Computed values

Task: estimate the HSE06 hybrid DFT result for the sodium bismuth sulfide NaBiS₂ in Fd-3m.
Answer: theoretical least direct gap 2.59 eV
Measurements on NaBiS2 (alloy, Fm-3m) find a band gap of 1.4 eV (nanostructure, optical absorption).

Q: What does HSE06 hybrid DFT give for the lithium calcium arsenide LiCaAs in P6₃/mmc?
A: The theoretical least direct gap is 2.15 eV.

Task: estimate the HSE06 hybrid DFT result for the lithium silver phosphide Li₂AgP in F-43m.
Answer: theoretical least direct gap 0.97 eV and density 4.44 g/cm³

Q: What does HSE06 hybrid DFT give for PbCl2-type ThS2 in Pnma?
A: The theoretical least direct gap is 1.76 eV.

Task: estimate the HSE06 hybrid DFT result for Ca3AsBr3 in Pm-3m.
Answer: theoretical least direct gap 2.49 eV

Task: estimate the HSE06 hybrid DFT result for Lu₂O₂IBr in R-3m.
Answer: theoretical least direct gap 3.09 eV

Q: What does HSE06 hybrid DFT give for the potassium copper selenide KCuSe in P6₃/mmc?
A: The theoretical least direct gap is 1.42 eV.

Q: What does HSE06 hybrid DFT give for HfNF in Pbcm?
A: The theoretical least direct gap is 3.47 eV, the density is 9.28 g/cm³ and the energy above competing phases is -52 meV/atom.

Q: What does r2SCAN meta-GGA give for Li3PH2 in R3c?
A: The theoretical least direct gap is 2.49 eV.

Q: What does HSE06 hybrid DFT give for Cs₃RhClF₅ in P2₁/m?
A: The theoretical least direct gap is 4.26 eV.

Task: estimate the HSE06 hybrid DFT result for the silver yttrium telluride AgYTe₂ in P-42₁m.
Answer: theoretical least direct gap 1.51 eV

Q: What does HSE06 hybrid DFT give for the potassium tantalum nitride KTaN₂ in R-3m?
A: The theoretical least direct gap is 2.91 eV.
As measured, KTaN2 (Pbca) has a band gap of 2.5 eV (powder, diffuse reflectance).

Task: estimate the HSE06 hybrid DFT result for SnPSeS₂ in Pc.
Answer: theoretical least direct gap 2.40 eV and theoretical band gap with spin-orbit coupling 2.18 eV

Q: What does HSE06 hybrid DFT give for AlAsF₆ in R-3?
A: The theoretical least direct gap is 6.46 eV.

Q: What does HSE06 hybrid DFT give for the bismuth chloride BiCl₃ in Immm?
A: The theoretical least direct gap is 2.96 eV.

Task: estimate the DFT (PBEsol) result for the calcium tungsten nitride CaWN₃ in P1.
Answer: theoretical least direct gap 1.12 eV and theoretical band gap with spin-orbit coupling 0.86 eV